tetragonal K1 La1 O6 Ti2 [P4/mmm], initial symmetry: Cm (No. 8) | PBEsol | calculated direct band gap: 2.019 eV
hexagonal H3 O3 Sc1 [P63], keeping the YH3O3 lattice | PBE | calculated direct band gap: 4.262 eV
S4 Sn1 Ti1, ultrathin sheet | HSE06 | calculated direct band gap: 1.591 eV
hexagonal CsMgCl3, (0001) in-plane biaxial strain of -3.6%, no out-of-plane cell relaxation | PBE | calculated direct band gap: 5.323 eV; vs experiment: unstrained CsMgCl3 (P63/mmc): band gap 8.5 eV
rhombohedral Pb6 S7 Sn1 [R-3m], at a pressure of 4.5 GPa | HSE06 | calculated direct band gap: 0.464 eV
K2Zn3N2Te [P6/mmm] | GLLB-SC | calculated direct band gap: 2.309 eV
trigonal Al1 Ga3 N4 [P3m1], uniaxial [0001] strain of -0.8% | GW (G0W0 from PBEsol) | calculated direct band gap: 3.693 eV; vs experiment: Al1 Ga3 N4 (alloy, P63mc): band gap 3.95 eV (film, 106 nm, 300 K, spectroscopic ellipsometry)
TiO2(B) | PBEsol0 | calculated direct band gap: 5.195 eV; vs experiment: TiO2 (anatase, I41/amd): smallest direct gap 3.5 eV